Crystal; Space group; System; Theory; Remark; Result; lab value
Na2PbGeSe4; #8; V_{Na} (q = 0), 32-atom host supercell, chemical potentials taken from the elemental phases; DFT-r2SCAN; -; energy of formation 2.79 eV; -
CaMg4Rh; #51; O_{i} (q = 0), periodic cell with 48 atoms; DFT-r2SCAN; -; D(E) averaged from about 0.4 eV below to about 0.4 eV above EF 0.485 states/eV per atom; -
YFeF6; C2/m; (100) surface, 5.2 Å film; HISS; -; calculated bandgap energy 5.78 eV; -
In4S5Br; -; sheet, middle pair; DFT-HSE06; doubtful; E_vac − E_VBM 4.49 eV; -
RuCoNi; #107; Zn_{Ni}, 1 of 9 replaced; DFT-PBEsol; -; "lattice parameter a 2.557 Å; unit cell dimension c 10.52 Å; mean distance between the dopant and its 12 nearest neighbours 2.566 Å; lattice volume change on a per-atom basis 0.812 %"; -
Sc4AsSbBi2; #10; -; DFT (LDA); -; D(E) averaged from about 0.4 eV below to about 0.4 eV above EF 0.259 states/eV per atom; -
Cd3SnSe4; #121; Al_{Sn}, 1 of 4 replaced; r2SCAN-L; -; "calculated widest gap in the density of states around EF 0.583 eV; calculated ε(lowest unoccupied) − ε(highest occupied) 0.000 eV"; -
Hf4TiC2N3; Immm; (001) surface, 7.9 Å film; PBEsol+DMFT; -; "highest long-lived on-site d-electron moment in the paramagnetic (PM) phase 0.126 μB; largest unscreened (instantaneous) d-shell local moment 1.438 μB; quasi-particle mass in units of the bare band mass 1.064"; -
TaNbCAs; #186; Ti_{Ta}, 1 of 8 replaced; HSE12; -; D(E) averaged from about 0.4 eV below to about 0.4 eV above EF 0.243 states/eV per atom; -
VSe2; R3m; sheet, 2 layers; LDA+SOC; -; electron work function 5.77 eV; VSe2 (P-3m1): work function = 5 eV (film, 1 layer, 300 K, synchrotron photoemission)
wolframite-type gallium orthotantalate; -; Sc_{Ga}, 1 of 4 replaced; DFT-r2SCAN; -; ΔE_sub -4.59 eV; -
IrSnS4; #10; -; r2SCAN+D3(BJ); -; D(E) averaged from about 0.2 eV below to about 0.2 eV above EF 0.442 states/eV per atom; -
(100)-oriented Sc4Ru3Fe surface; #139; d_slab = 11.2 Å; DFT-r2SCAN; doubtful; near-EF spin polarization -12.58 %; -
SrTiF6; R-3m; (11-20) surface, 3.6 Å film; DFT (LDA); -; electron affinity (EA) 4.39 eV; -
Hg2Zn2S3Te; Pm; Ga substituting for Zn (site 2 of 4), 1 in 8; PET-OMAD-S (machine-learned potential); -; ΔE_sub 0.37 eV; -
(10-10)-oriented Ti5In surface; #189; d_slab = 17.5 Å; DFT-PBEsol; -; D(E) averaged from about 0.2 eV below to about 0.2 eV above EF 1.325 states/eV per atom; -
GeSb4S7; #164; V_{S} (q = 0) (site 3 of 4), periodic cell with 36 atoms; rev-vdW-DF2; -; "mean radial shift ⟨Δr⟩ of the defect's first neighbours (negative if inward) -0.179 Å; maximum displacement of a host atom from its unrelaxed position 0.185 Å"; -
(110)-oriented La2ScZn surface; #99; d_slab = 7.5 Å; DFT-PBEsol; -; surface energy γ 0.93 J/m^2; -
Au; R-3m; (0001) surface, 14.3 Å film; DFT-PBEsol; -; electron work function 5.30 eV; Au (Fm-3m): work function = 5.1 eV (approximate value)
Mg2ZrTiO6; #99; In_{Ti}, 1 of 4 replaced; SCAN+rVV10; doubtful: the moment doesn't fit the electron count, so bands are partly filled on this k-mesh; "total magnetization of the cell 0.777 μB; maximum local spin moment 0.535 μB"; -
(010)-oriented Sc2CuGe2 surface; #12; d_slab = 8.1 Å; rev-vdW-DF2; -; calculated bandgap energy 0.00 eV; -
PNO; P32; Si substituting for P, 1 in 18; r2SCAN+D3(BJ)-ATM; -; "total magnetization of the cell 1 μB; maximum local spin moment 0.351 μB"; -
Cs2KLi3Se3O12; Imm2; -; RS-DDH; -; calculated bandgap energy 8.56 eV; -
(11-20)-oriented Mg2Zn3STe4 surface; #160; d_slab = 6.4 Å; DFT (LDA); -; surface energy γ 0.52 J/m^2; -